DFT results

Within SevenNet-0 (machine-learned potential), SrZn2F6 (space group P-31m) is found to have a second-order elastic constant C44 of 34.26 GPa, a νH of 0.344, a vL (polycrystal) of 4.988 km/s, a transverse wave speed cT in a polycrystalline solid of 2.432 km/s and an elastic-constant Debye temperature TD of 331.6 K.
Within HSE06, a (110)-oriented surface of MgPtPdAl (space group F-43m) (13.1 Å film) is found to have a work function φ of 4.48 eV.
Within PET-OMat-S (machine-learned potential), Sc at the Hf position (Sc_{Hf}) in HfCoSi (space group Pnma) (1 in 8) is found to have a substitution energy of 0.08 eV.
A (110)-oriented surface of Nb2Ru3Al (space group P4/mmm) (8.8 Å film) was studied in optB86b-vdW (remark: doubtful), where its density of states N(E) averaged over approximately EF ± 0.2 eV equals 0.535 states/eV per atom.
A film with its surfaces parallel to the (11-20) planes of HgSnBi2 (about 9 Å thick ({110} on the underlying cubic axes), with Cd for the outermost Hg) was studied in AM05, where its work function φ equals 4.07 eV.
Ba2La2CoTe2O12 (space group R-3) was studied in r²SCAN, where its calculated largest Eg near the Fermi energy equals 1.639 eV and its calculated HOMO-LUMO gap equals 1.639 eV.
Within PET-OMAD-S (machine-learned potential), a neutral Au vacancy (next to 6 Au, 2 Ca and 6 La) in CaLa5Au6 (space group C2/m) (24-atom cell, from the pure elements) is found to have an E_f of 1.73 eV.
Within SevenNet-l3i5 (machine-learned potential), Si at the P position (Si_{P}) in trigonal BiPO4 (1 in 6) is found to have a substitution energy of 0.79 eV.
Within PBEsol+D3, Ca3SiO4Br2 (space group P-1) (remark: doubtful: it includes the strain energy of another functional's geometry) is found to have an enthalpy of formation of -2.99 eV per atom.
The (0001) surface of Fe2Ni7 (space group P-31m) (18.1 Å film) was studied in BEEF-vdW, where its density of states N(E) averaged over approximately EF ± 0.2 eV equals 1.044 states/eV per atom, its spin polarization ratio near the Fermi energy equals -71.10 % and its maximum spin magnetic moment on a single atom equals 2.698 μ_B.
The (001) surface of CrB4 (space group Pnnm) (4.2 Å film) was studied in LDA (remark: doubtful: it includes the strain energy of another functional's geometry), where its surface energy equals 3.71 J/m^2.
Within HISS, a neutral H interstitial in Cs2SiH6 (space group Fm-3m) (36-atom cell) is found to have a calculated largest Eg near the Fermi energy of 2.708 eV, a calculated HOMO-LUMO gap of 0.903 eV, a total magnetic moment per cell of 1 μ_B and a maximum spin magnetic moment on a single atom of 0.046 μ_B.
Within GGA-PBEsol, a (110)-oriented surface of Sr4PbS5 (space group I4/m) (13.3 Å film) is found to have an ionisation energy of 4.00 eV.
InTaO4 (space group C2/m) was studied in GGA-PBEsol, where its volume equals 14.3 Å³/atom. Experiment gives InTaO4 (P2/c) a volume of 11.98 Å³/atom (diffraction).
Within rVV10, In at the Ge position (In_{Ge}) (3-fold site) in Ge2SbSe3 (space group P-1) (1 in 12) is found to have a length of lattice vector a of 3.799 angstrom, a cell length b of 8.158 angstrom, a c lattice constant of 10.70 angstrom, an average distance from the dopant site to its 3 nearest neighbors of 2.800 angstrom and a change in cell volume per atom of 0.928 %.
Within optPBE-vdW, Fe at the Ni position (Fe_{Ni}) in Sr2NiCuSb2 (space group P-6m2) (1 in 4) (remark: doubtful) is found to have a density of states N(E) averaged over approximately EF ± 0.4 eV of 0.443 states/eV per atom.
Within GGA-PBEsol, a film with its surfaces parallel to the (110) planes of MnPtCuAl (about 11 Å thick) is found to have a total magnetic moment per atom of 0.97 μB per atom.
A (100)-oriented surface of Ti2TaNb3 (space group P-1) (10.4 Å film) was studied in HSE06 (remark: doubtful: it includes the strain energy of another functional's geometry), where its surface energy equals 2.46 J/m^2.
Vanadium at the Mo position in MoCo2Ni (space group I-4m2) (1 in 9) was studied in r²SCAN (remark: doubtful), where its density of states N(E) averaged over approximately EF ± 0.4 eV equals 0.751 states/eV per atom, its spin polarization ratio near the Fermi energy equals -9.21 %, its total magnetic moment per cell equals 20.8 μ_B and its maximum spin magnetic moment on a single atom equals 1.457 μ_B.
Zr2CoNi2PdGe3 (space group Amm2) was studied in HSE06 (remark: doubtful: the cell and its end members may not have kept one structure), where its ΔH_mix relative to Zr2CoPd3Ge3 (Amm2) and Zr2CoNi3Ge3 (Amm2) equals -9.716 meV/atom.
A (010)-oriented surface of RbHg2InTe4 (space group I222) (8.8 Å film) was studied in r²SCAN, where its CBM depth below vacuum equals 3.49 eV.
Neutral O in an interstitial position (O_{i}) in WMo14Al (space group P4/mmm) (32-atom cell) was studied in vdW-DF-C09, where its density of states N(E) averaged over approximately EF ± 0.4 eV equals 0.590 states/eV per atom.
Within LDA, a (10-10)-oriented surface of Ta2Ni3Al (space group P63/mmc) (8.4 Å film) is found to have a density of states N(E) averaged over approximately EF ± 0.2 eV of 1.378 states/eV per atom.
Within SOGGA, V3S4 (space group C2/m) (remark: not the ground state) is found to have a calculated band gap of 0.00 eV.
Within r²SCAN, neutral H in an interstitial position (H_{i}) in Ta13W3 (space group Amm2) (32-atom cell, W-rich) is found to have an E_f of -0.52 eV.
Within GGA-PBEsol, Ba6NiCu (space group P-31c) is found to have a minimum optical phonon frequency ω_min at the Γ point (imaginary modes negative) of 26.42 cm-1.
Cs at the Ba position (Cs_{Ba}) in Ba2LaPd4Sn3 (space group C222) (1 in 6) was studied in GGA-PBEsol, where its substitution energy equals 1.83 eV.
A neutral Al vacancy (V_{Al}) (10-fold site) in CoAl6Ge2 (space group P31m) (27-atom cell) was studied in vdW-DF2, where its density of states N(E) averaged over approximately EF ± 0.4 eV equals 0.317 states/eV per atom.
Within TASK, Ba3LaAg4 (space group P4/mmm) is found to have a density of states N(E) averaged over approximately EF ± 0.4 eV of 0.752 states/eV per atom.
A sheet of BiSbSe2Te (space group P21/m) (2 layers) was studied in LDA, where its cleaving energy equals 0.29 J/m^2.
Within r2SCAN+SOC, a (010)-oriented surface of Mg2PtPd3 (space group Cmmm) (12.1 Å film) is found to have a calculated band gap of 0.00 eV.
Within r2SCAN+rVV10, a neutral Bi vacancy (V_{Bi}) in Sc2Cu2Bi (space group P4/mbm) (30-atom cell, from the pure elements) is found to have an E_f of 2.82 eV.